DFT results

Calculations on a sheet of orthorhombic GeS [Pnma] (4 layers) with LDA (VWN) yield a computed direct band gap of 1.151 eV. As measured, bulk GeS (Pnma) has a smallest direct gap of 1.7 eV (single crystal, 20 K, photoreflectance).

Calculations on the (010) surface of TlHgCl3 [Pnma] (8.6 Å film) with MS1 yield a computed direct band gap of 3.242 eV. As measured, bulk TlHgCl3 (Pnma) has a band gap of 2.74 eV (single crystal, 292 K, optical absorption edge).

With HISS, we obtain for a 2D sheet of orthorhombic LuScS2Br2 [Pmm2, orthorhombic] (number of layers: 2) a computed direct band gap of 3.867 eV and a hole effective mass (harmonic mean over directions) of 0.456 m_e.

Calculations on a (010) thin film of ordered Mg0.2Cd0.8Se (thickness ≈ 9 Å, indexed as {110} in the underlying cubic cell, S substituted for the outermost Se) with PBEsol+D3 yield a computed direct band gap of 1.655 eV.

Calculations on a 2D sheet of trigonal Y2CI2 [P-3m1, trigonal] (number of layers: 2) with HSE06+D3 yield a computed direct band gap of 1.612 eV and a hole effective mass (harmonic mean over directions) of 0.346 m_e.

With DFT-HSE06, we obtain for a (11-20) slab of trigonal RbGeSbBr6 [P312, trigonal] (7.2 Å slab) a computed direct band gap of 3.436 eV.

Calculations on vacancy-ordered double perovskite rubidium hexabromopalladate(IV) with DFT-r2SCAN yield a computed direct band gap of 0.730 eV.

Calculations on a (11-20) slab of trigonal BaZnOS (barium zinc oxysulfide) [P3m1, trigonal] (8.0 Å slab) with HSE12 yield a computed direct band gap of 3.905 eV.

With rVV10, we obtain for a sheet of NaH3O2 [Pbca] (2 layers) a computed direct band gap of 3.985 eV.

Calculations on a (100) slab of monoclinic ZrS2 (zirconium disulphide) [P2_1/m, monoclinic] (19.2 Å slab) with DFT-HSE06 yield a computed direct band gap of 2.009 eV.

Calculations on a (010) slab of orthorhombic barium zinc antimonide BaZn2Sb2 [Pnma, orthorhombic] (6.7 Å slab) with DFT-r2SCAN yield a computed direct band gap of 0.913 eV.

Calculations on the (100) surface of Ag2Al2SSe3 [C2] (5.4 Å film) with DFT-PBEsol yield a computed direct band gap of 1.171 eV.

With DFT-HSE06, we obtain for orthorhombic ordered Cd0.2Zn0.8S0.4Se0.6 [Imm2, orthorhombic] a computed direct band gap of 2.233 eV.

Calculations on a 2D sheet of rhombohedral Y2CBr2 [R-3m, rhombohedral] (number of layers: 3) with HSEsol+SOC yield a computed direct band gap of 1.624 eV and a hole effective mass (harmonic mean over directions) of 0.694 m_e.

Calculations on a 2D sheet of rhombohedral CaGe2P2 [R-3m, rhombohedral] (1 layer thick) with r2SCAN+rVV10 yield a computed direct band gap of 1.953 eV.

With r2SCAN+rVV10, we obtain for a (010) slab of monoclinic ordered In0.5Ga0.5S [P2_1/m, monoclinic] (9.2 Å slab) a computed direct band gap of 1.710 eV.

Calculations on the (100) surface of RbAgHgTe2 [C2/m] (13.7 Å film) with DFT-HSE06 yield a computed direct band gap of 1.093 eV.

With DFT-HSE06, we obtain for a (11-20) slab of rhombohedral intermetallic SrCuBi [R3m, rhombohedral] (9.1 Å slab) a computed direct band gap of 0.529 eV.

With DFT-r2SCAN, we obtain for a (010) slab of orthorhombic CuGeNO [Pmc2_1, orthorhombic] (13.5 Å slab) a computed direct band gap of 1.262 eV.

With HISS, we obtain for the (11-20) surface of Pb2CdSnTe4 [R3m] (8.9 Å film) a computed direct band gap of 1.361 eV.

Calculations on a 2D sheet of monoclinic ordered W0.75Mo0.25S2 [Pm, monoclinic] (number of layers: 2) with HSE06+D3(BJ) yield a computed direct band gap of 2.213 eV. In experiments on W0.75Mo0.25S2 (alloy, P63/mmc), the band gap is 2.27 eV (1 layer, 300 K, scanning tunnelling spectroscopy).

Calculations on a 2D sheet of rhombohedral lead bismuth sulfide PbBi2S4 [R-3m, rhombohedral] (number of layers: 2) with DFT-HSE06 yield a computed direct band gap of 1.455 eV.

Calculations on a (11-20) slab of hexagonal yttrium palladium arsenide YPdAs [P6_3mc, hexagonal] (6.4 Å slab) with DFT-HSE06 yield a computed direct band gap of 0.521 eV.

Calculations on a 2D sheet of monoclinic ordered Hf0.75Ti0.25S1.25Se0.75 [Cm, monoclinic] (number of layers: 2) with rVV10 yield a computed direct band gap of 0.440 eV.